HoMnO3 (Pnma): calculated and measured properties

Highest zone-center phonon (calculated without LO-TO splitting): calculated: r2SCAN+U 626 cm⁻¹ | expt.: 615 cm⁻¹ (powder, polarized micro-Raman at room temperature)